formula  symmetry  case  functional  remark  result  expt.
YRhNi  Imma  -  MS0  -  V/N 16.2 Å³/atom  -
CuAuSn  I4mm, #107  -  DFT (PBEsol)  -  single-crystal elastic constant C44 36.14 GPa; Drude plasma energy ħω_p averaged over directions 7.392 eV; unscreened plasma energy in the basal plane 7.938 eV; Drude plasma frequency for light polarized along c 6.156 eV; ρ × λ (directional average) 10.71 10⁻¹⁶ Ω m²; ab-plane ρ × λ 9.505 10⁻¹⁶ Ω m²  -
Ca₂Ni₃  P-3m1, #164  keeping the Sr₂Ni₃ lattice  r2SCAN meta-GGA  -  D(E) averaged from about 0.2 eV below to about 0.2 eV above EF 0.889 states/eV per atom  -
dhcp Cu  -  -  r2SCAN meta-GGA  -  ρph(300 K) in the ab plane 2.018 micro-ohm cm; phonon-limited resistivity along the c axis at room temperature 1.911 micro-ohm cm; electron-phonon mass enhancement parameter λ 0.141; conduction-electron mean free path at room temperature 36.28 nm  Cu (Fm-3m): electron–phonon coupling constant = 0.13 (tunnelling); Cu (fcc, Fm-3m): resistivity = 1.724 μΩ cm, resistivity = 1.75 μΩ cm
PbO  Pmn2₁, #31  -  rev-vdW-DF2  without LO-TO splitting  highest optical phonon frequency at Γ 408 cm^-1  -
cyclohexaselenium (Se)  -  at 8 gigapascals  r2SCAN+D3(BJ)  -  minimum optical phonon frequency ω_min at the Γ point (imaginary modes negative) 104.7 cm^-1  -
ordered GaAs₀.₈Sb₀.₂  R3m, #160  keeping the In₅As₄Sb lattice  revTPSS  -  calculated E_gap 0.00 eV  -
TiSi₃C₄  P3m1, #156  uniaxial ε_[0001] = +2.4%, ε⊥ = 0  MS-B86bl  -  strain energy Es 8.636 meV/atom; stress along the uniaxial loading direction (positive for tension) 10.32 GPa  -
RuAl₇  Cmmm, #65  -  PET-MAD-S 1.6 (machine-learned potential)  -  polycrystalline shear modulus in the Voigt-Reuss-Hill approximation 55.48 GPa; VRH Young's modulus 140.7 GPa; Poisson's ratio (Voigt–Reuss–Hill average) 0.268; longitudinal acoustic velocity (polycrystalline average) 6.573 km s⁻¹; polycrystalline transverse sound velocity 3.701 km s⁻¹; Debye temperature from elastic constants 498.6 K  -
BaSr₂NiO₄  C2/c, #15  at 5 gigapascals  optB88-vdW  -  maximum spin magnetic moment on a single atom 1.245 μ_B  -
Ni₂Si₃  P6₃/mmc, #194  -  AM05  -  D(E) averaged from about 0.2 eV below to about 0.2 eV above EF 0.275 states/eV per atom  -
SrNbNO₂  P4mm, #99  keeping the BaNbNO₂ lattice  HSE06 hybrid DFT  -  calculated E_gap 2.96 eV  unstrained SrNbNO2 (alloy, I4/mcm): band gap = 1.9 eV (optical absorption edge)
TeO₃  P6₃22, #182  -  r2SCAN meta-GGA  -  minimum optical phonon frequency ω_min at the Γ point (imaginary modes negative) 224.1 cm^-1; κl,avg (300 K) 46.09 W/(m·K); 300 K lattice thermal conductivity (LTC) transverse to the c axis 33.23 W/(m·K); lattice thermal conductivity parallel to c (300 K) 71.83 W/(m·K); κl,avg (300 K, no isotope scattering) 48.06 W/(m·K)  -
NiAs-type VS  -  -  TPSS  -  V/N 13.3 Å³/atom  volume = 14.21 Å³/atom (diffraction)
LaTaO₄  I4₁/a, #88  biaxial ε∥ = +1.2%, (001) plane  r2SCAN meta-GGA  -  minimum optical phonon frequency ω_min at the Γ point (imaginary modes negative) 72.97 cm^-1  -
AgCuZnGeTe₄  I-4, #82  biaxial ε∥ = -1.5%, (001) plane  r2SCAN+SOC  -  D(E) averaged from about 0.2 eV below to about 0.2 eV above EF 0.063 states/eV per atom  -
Ba₂Sr₂P₂O  I4/mmm, #139  (001) plane strained biaxially by +2%, remaining dimensions unchanged  DFT (PBEsol)  -  strain energy Es 8.613 meV/atom; mean in-plane stress (negative in compression) 2.382 GPa  -
Sc3In2GaN6  P3m1  -  DFT (PBEsol)  -  enthalpy of formation -0.93 eV atom⁻¹  -
Sr₃Ca₃GeS₈  R-3m, #166  -  DFT (PBEsol)  -  bulk elastic modulus 52 GPa  -
Pb₂ZrTiO₆  Pm, #6  -  DFT (PBEsol)  -  Debye temperature from elastic constants 257.8 K  -
HfTiAgCu  P4mm  -  PET-OMat-S (machine-learned potential)  without LO-TO splitting  highest optical phonon frequency at Γ 249 cm^-1  -
HfTe2  P63mc  -  vdW-DF3-opt1  -  V/N 29.9 Å³/atom  -
FrRbKH₃  C2/m, #12  -  r2SCAN+rVV10  doubtful  conduction-band effective mass 0.50 m_0  -
BeZn₄S₃Te₂  R3m, #160  biaxial ε∥ = -1%, (10-10) plane  PET-OMat-S (machine-learned potential)  without LO-TO splitting  highest optical phonon frequency at Γ 500 cm^-1  -
GaRh3  I4/mmm  -  optPBE-vdW  -  enthalpy of formation -0.30 eV atom⁻¹  -
Ta₃Au₂  I4/mmm, #139  -  HSE12  -  calculated E_gap 0.00 eV  -
Lu2Ru3Pt  R-3m  -  r2SCAN meta-GGA  -  bulk elastic modulus 192 GPa  -
InGa₂BSb₄  Pm, #6  biaxial ε∥ = +1%, (001) plane  MACE-MPA-0 (machine-learned potential)  without LO-TO splitting  highest optical phonon frequency at Γ 410 cm^-1  -
SrRu₂GeAs  I4mm, #107  biaxial ε∥ = +1%, (001) plane  DFT-LDA  -  V/N 18.5 Å³/atom  -
Na₂HfTeO₆  R-3, #148  -  DFT (PBEsol)  -  directionally averaged hole effective mass (harmonic mean) 3.038 m_0; polycrystalline shear modulus in the Voigt-Reuss-Hill approximation 77.35 GPa; VRH Young's modulus 195.9 GPa; single-crystal elastic constant C11 266.7 GPa; single-crystal elastic constant C12 75.34 GPa  -
In3Se2  C2/m  -  DFT-LDA  -  D(E) averaged from about 0.4 eV below to about 0.4 eV above EF 0.314 states/eV per atom  -
LiBaSH  P4/nmm, #129  -  r2SCAN meta-GGA  -  enthalpy of formation -1.34 eV atom⁻¹  -